r2SCAN gives ordered Mg0.5Cd0.5TiO3(01-12) in R3, rhombohedral a surface energy of 1.19 J/m^2. r2SCAN+rVV10 gives Ba2H3I in P-3m1 a D_calc of 4.82 g/cm³, a decomposition energy (negative if stable) of -12 meV atom⁻¹ and an energy of cohesion of 3.23 eV per atom. r2SCAN gives YZr4O9 in P1, triclinic (remark: the magnetic order is undecided) a maximum local magnetic moment of 0.16 Bohr magnetons, a saturation magnetization of 0.068 T and an energetic preference for ferromagnetism over the lowest-lying alternative ordering of 0.0 meV per magnetic atom. r2SCAN gives MgAl2GeN4 in I-42m, tetragonal a formation enthalpy of -1.15 eV per atom. an optimally tuned hybrid (PBE-based) predicts that BaPtO3 in P63mc, hexagonal has an optimally tuned short-range exact-exchange fraction of 19.9 % and a Wannier spread Ω of the orbital used for tuning of 1.32 Å². r2SCAN+DMFT at 600 K with a fixed double counting predicts that W2Mn3Si in P63/mmc, hexagonal has a relative DMFT spectral weight of the magnetic ions at the poorer gap edge (taken as 0 for no gap or a gap set by a wide band) of 0.00 %. r2SCAN predicts that Sm3GaO6(2 2 1) in Cmc21, orthorhombic (remark: may be polar) has a surface energy of 1.21 J/m^2. r2SCAN+rVV10 predicts that P4O7Se(0 0 1) in P21/c, monoclinic has a surface energy of 0.14 J/m^2. r2SCAN predicts that Sr2PtH6 in I4/mmm, tetragonal has a D_calc of 5.03 g/cm³, a decomposition energy (negative if stable) of 133 meV atom⁻¹ and an energy of cohesion of 3.13 eV per atom. PBEsol+DMFT at 600 K with a fixed double counting gives MnGa6 in P21/m, monoclinic a relative DMFT spectral weight of the magnetic ions at the poorer gap edge (taken as 0 for no gap or a gap set by a wide band) of 0.00 % and an average long-lived magnetic moment of the Mn atoms from DMFT of 1.78 Bohr magnetons. r2SCAN+rVV10 predicts that BaSrO2 in R-3m has a formation enthalpy of -2.92 eV per atom. r2SCAN predicts that Co3Zn5 in Cmmm, orthorhombic has a formation enthalpy of 0.00 eV per atom. r2SCAN gives sodalite-type Ca4Al6O12S(1 1 0) in I-43m, cubic a surface energy of 1.38 J/m^2. r2SCAN predicts that NaLaO2 in I41/amd has an atomic volume of 16.4 Å³ per atom. r2SCAN gives CaPt3Al2 in P6/mmm a bulk modulus K of 147 GPa. r2SCAN+U predicts that MnO2 in I4/m has an atomic volume of 11.3 Å³ per atom. As measured, it has a volume of 11.43 Å³/atom (diffraction). HSE06 gives GeAsSe in C2/m, monoclinic a computed smallest direct band-gap energy Eg,dir of 1.20 eV and a computed SOC-corrected band gap of 1.06 eV. r2SCAN gives Sm3Mg2Al(01-14) in P-3m1, trigonal a surface energy of 1.10 J/m^2. r2SCAN gives KZnSb in P63/mmc, hexagonal an atomic volume of 31.2 Å³ per atom. In experiments on it, the volume is 31.24 Å³/atom (diffraction). r2SCAN predicts that Ti5Mn4Cu in P4/mmm has an atomic volume of 13.7 Å³ per atom. r2SCAN+rVV10 predicts that Si2(CN2)N2 in Pc, monoclinic (no spin) has a computed energy gap of 5.11 eV. r2SCAN gives CsAsTeO6 in Imma, orthorhombic a shear modulus of 105 GPa and a modulus of elasticity in tension of 253 GPa. r2SCAN gives ScNbFe4 in F-43m a D_calc of 7.10 g/cm³, a decomposition energy (negative if stable) of 7 meV atom⁻¹, an energy of cohesion of 4.96 eV per atom and a D(EF) of 0.70 per eV per atom. r2SCAN+rVV10 predicts that Rb2In2As2O in P63/mmc, hexagonal has a bulk modulus K of 37 GPa.